Simulation summary

| Formula | Symmetry | experiment | Functional | Result |
|---|---|---|---|---|
| tetragonal SrSbSeF | P4/nmm, tetragonal | - | r2SCAN, for the best-conducting or the mean polarisation | energy ħω_pl of the lowest plasma resonance (highest-conductivity or mean polarisation) 3.16 eV |
| orthorhombic MoReB2 | Amm2, orthorhombic | - | r2SCAN | magnetic moment per atom 0.00 Bohr magnetons per atom |
| orthorhombic MgAsH | Ama2, orthorhombic | - | r2SCAN | average volume per atom 19.2 Å³ per atom |
| calcite (CaCO3) | - | - | HSE06 | theoretical smallest valence-to-conduction band separation at the same k-point 7.32 eV |
| hexagonal In3PO4 | P6_3, hexagonal | - | G₀W₀@r2SCAN (with r2SCAN's spin-orbit coupling added) | theoretical minimum direct band gap (G0W0+SOC) 2.39 eV; theoretical energy difference between the lowest direct and fundamental quasiparticle gaps (G₀W₀ including spin–orbit coupling) 0.94 eV |
| orthorhombic NaMoO2(AsO4) | Pca2_1, orthorhombic | - | HSE06 | theoretical bandgap energy 4.22 eV |
| tetragonal Rh2Be | I4/mmm, tetragonal | - | r2SCAN | formation enthalpy -0.37 eV/atom |
| monoclinic Li3YBr6 | C2/m, monoclinic | - | r2SCAN+rVV10 | average volume per atom 25.5 Å³ per atom |
| low-pressure Mg3BN3 | - | - | r2SCAN | formation enthalpy -1.04 eV/atom |
| InSCl | P21/m | - | r2SCAN+rVV10 | magnetic moment per atom 0.00 Bohr magnetons per atom |
| cubic NaLi2Sb | Fm-3m, cubic | - | a calculation of effective masses (r2SCAN on HSE06's structure, without spin-orbit coupling) | averaged hole mass from the r2SCAN meta-GGA 0.42 m₀; conduction-band density of states effective mass 0.63 m₀; effective electron mass mn* in the direction of lowest mass 0.29 m₀; m*e along the heaviest axis 0.29 m₀; energy separation to the next conduction band at the CBM 1.74 eV; valence-band DOS effective mass 1.52 m₀ |
| tetragonal Ni4BeB4 | P-4m2, tetragonal | - | a learned potential, quasi-harmonic to first order, on a structure that the potential relaxed and DFT didn't | αc (300 K, MLIP) 15.1 ppm/°C |
| SnTaSe2 | P-6m2 | - | r2SCAN+rVV10 | formation enthalpy -0.70 eV/atom |
| orthorhombic perovskite TbRhO3 | - | - | Boltzmann equation in r2SCAN | off-diagonal fraction κOD/κL at room temperature (BTE, r2SCAN) 7 %; directionally averaged lattice contribution to the thermal conductivity at room temperature (DFT, r2SCAN) 5.52 W/m-K; ratio of largest to smallest principal lattice thermal conductivity at room temperature from the phonon Boltzmann equation at the r²SCAN level 1.24; lattice thermal conductivity along the least conductive direction at room temperature (BTE, r2SCAN) 5.09 W/m-K; mean phonon Γ/ω (r2SCAN, 300 K) 2.1 % |
| Sc2(CN2)3 | R32 | - | DD-r2SCANH | theoretical bandgap energy 4.97 eV |
| danburite (CaSi2B2O8) | - | volume = 10.46 Å³/atom (diffraction) | PBE0 | average volume per atom 10.5 Å³ per atom |
| orthorhombic CdSeO4 | Pmn2_1, orthorhombic | - | DD-r2SCANH with spin-orbit coupling | theoretical bandgap energy 5.87 eV |
| tetragonal Cd3ZnGe4O12 | I4_1/a, tetragonal | - | r2SCAN | formation enthalpy -1.68 eV/atom |
| tetragonal TlHCl2 | I4/mcm, tetragonal | - | r2SCAN | mass per unit volume 4.65 g/cm3; energy above the convex hull of competing phases -12 meV/atom; energy of cohesion 2.65 eV/atom |
| BeNiN | P-6m2 | - | r2SCAN | magnetic moment per atom 0.31 Bohr magnetons per atom |
| NaBiW2O8 | I-4 | NaBiW2O8 (alloy, I41/a): band gap = 3.5 eV (300 K, optical transmission) | G0W0 with spin-orbit coupling | theoretical bandgap energy 4.19 eV |
| rhombohedral Pd3InSnS2 | R-3m, rhombohedral | - | r2SCAN | average volume per atom 19.1 Å³ per atom |
| SrAl2O4 | P21 | - | r2SCAN | CBM effective mass 0.44 m₀ |
| monoclinic RbCuPdSe5 | P2_1/m, monoclinic | - | AMSET (r2SCAN's bands fitted to HSE06's, with spin-orbit coupling) | AMSET-calculated electron mobility μe at room temperature 11 cm2/V·s; AMSET power factor at room temperature and optimal electron doping 9.9 μW/(cm K²); Seebeck coefficient calculated with AMSET at room temperature and an electron concentration of 10¹⁹ cm⁻³ -356 μV K⁻¹; AMSET n-type conductivity at room temperature for n = 10¹⁹ cm⁻³ 30 S/cm; ZT at optimal n-type doping (T = 300 K, assumed κL) 0.25; AMSET electron mobility along the second-best axis at room temperature 11 cm2/V·s |